With HSE06 hybrid DFT, we obtain for Fe1 O1 P1 (P21/c) a volume per atom of 10.9 A^3/atom.
Calculations on Cr2 Ta1 (Fd-3m) with optB88-vdW yield a mean density of states in a window of roughly ±0.2 eV centred on EF of 1.079 states/eV per atom.
Calculations on CdBe4S2Se3 (Imm2) with PET-OMAD-S (machine-learned potential) (remark: without LO-TO splitting) yield an ω_max(Γ) of 599 1/cm.
With r2SCAN meta-GGA, we obtain for SrTeO3 (P21/c) a volume per atom of 17.2 A^3/atom. In the lab, SrTeO3 (C2) shows a volume of 17.89 Å³/atom (295 K, diffraction).